First-principles data

formula  space group  case  functional  calculated band gap [eV]  measured
GaAlBN3  P3m1  -  rSCAN  3.41  -
CoRh  P-3m1, No. 164  -  PBE  0.00  -
MgZnO2  Pmn21  +0.8% biaxial strain in the (001) plane  GLLB-SC  4.01  MgZnO2 (alloy, P63mc): band gap 4.5 eV (film)
spinel Al2CdO4  -  -  PBEsol  2.74  -
C2PbSi  P3m1, No. 156  -1% biaxial strain in the (10-10) plane  HSE06@PBE  1.48  -
B3In2N6Sc  P31m, No. 157  -  LDA  1.67  -
O5SbTa  Pm, No. 6  -  BLYP  0.77  -
tetragonal Cl6K2Sn  P4/mnc, No. 128  -1.5% uniaxial strain along [001]  PBE0@PBE  4.77  -